First-principles data

PBEsol+DMFT gives Zn₃Cr [I4/mmm] a maximum PM-phase persistent d-shell moment of 3.302 μB and a maximum short-time (τ = 0) d-shell moment of 3.545 μB.
PBEsol gives V₂LuLaO₈ [I4̄m2] ((100)-plane biaxial strain: -2.4%, cell clamped out of plane) an electron band mass of 1.11 m₀.
r2SCAN+D3(BJ) gives Ti₃S₄Te₂ [P3m1] a mean atomic volume of 21.7 Å3/atom.
PBEsol predicts that HgCuAgGeTe₄ [C2] (C2 atomic arrangement) has a N(E) within ~0.4 eV of EF of 0.375 states/eV per atom and an energy difference ΔE with respect to the I4̄ ordered configuration of 60.00 meV per atom.
BEEF-vdW predicts that ordered Hf₀.₂Ti₀.₈N [I4/mmm] (uniaxial strain ε = +2.25% along [110]) has a N(E) within ~0.2 eV of EF of 0.447 states/eV per atom.
r2SCAN+rVV10 gives Fe5Si [P-3m1] (-1% biaxial strain in the (0001) plane) a N(E) within ~0.2 eV of EF of 0.647 states/eV per atom, a spin polarisation in the vicinity of the Fermi level of -44.25 % and a max. atomic spin moment ms of 2.626 μB.
PBEsol predicts that CuRu₂Co [P4/mmm] has a lowest zone-center optical phonon frequency (negative if imaginary) of 128.6 1/cm.
MACE-MPA-0 (machine-learned potential) predicts that Pb2ZnS3 [I4/mmm] has a mean atomic volume of 26.3 Å3/atom.
r2SCAN predicts that HfAg₃KTe₄ [P4̄3m] has an electron band mass of 0.42 m₀.
HSE06 gives Nb3Co2Cu [P4/mmm] a N(E) within ~0.2 eV of EF of 0.646 states/eV per atom.
optPBE-vdW gives FeNaRb₂Br₆ [Immm] (moments aligned ↑↑↓) a net magnetic moment μ of 0.17 μB/atom.
PET-OMAD-S (machine-learned potential) gives HgCsBr₃ [Pm3̄m] a mean atomic volume of 33.9 Å3/atom. Experiment gives it a volume of 38.42 Å³/atom (diffraction).
optB88-vdW gives Sn₃Mg₃Se₂Te₄ [C2/m] (uniaxially strained by +3% along [001], zero transverse strain) a theoretical bandgap energy of 0.16 eV.
PBEsol predicts that PtCo₅TaTi [Pmm2] has a mean atomic volume of 11.9 Å3/atom.
r2SCAN predicts that Cu₂CoBa [R3̄m] has a N(E) within ~0.2 eV of EF of 0.533 states/eV per atom, an average Fermi velocity of 3.668 10⁵ m/s, a spin polarisation in the vicinity of the Fermi level of -23.58 %, a polycrystalline shear modulus in the Voigt-Reuss-Hill approximation of 20.30 GPa, an aggregate Young's modulus Y (VRH) of 54.33 GPa and a C11 of 120.1 GPa.
r2SCAN-L gives CTAS (Ca₃Al₃Si₂TaO₁₄) a mean atomic volume of 11.9 Å3/atom.
rigid-ion Morse (force field) predicts that Ba2SrSn2O7 [I4/mmm] (at 5 GPa) has a mean atomic volume of 14.6 Å3/atom.
HSE06 gives GeAs4S7 [P-3m1] (remark: doubtful: it includes the strain energy of another functional's geometry) a ΔEf of 0.01 eV/atom.
PBEsol gives lutetium monogermanide (LuGe) [Cmcm] (with the lattice vectors of YGe) a transverse wave speed cT in a polycrystalline solid of 2.220 km/s and a Debye temperature (elastic) of 260.7 K.
PBEsol gives PdZr₆Se₂ [P6̄2m] a mean atomic volume of 19.5 Å3/atom.
HSE06 gives cubic rhenium trioxide a theoretical bandgap energy of 0.00 eV. Experimentally, it has a band gap of 0 eV (a metal, no gap).
PBEsol gives Cr₅V [Cmmm] a mean atomic volume of 11.4 Å3/atom.
GW (G0W0@r2SCAN) predicts that Al₁₀MgO₁₆ [R3m] (uniaxial strain ε = +0.8% along [11̄00]) has a theoretical bandgap energy of 7.55 eV.
PBEsol predicts that GaCd₂LiTe₄ [I4̄2m] has a lowest zone-center optical phonon frequency (negative if imaginary) of 39.11 1/cm.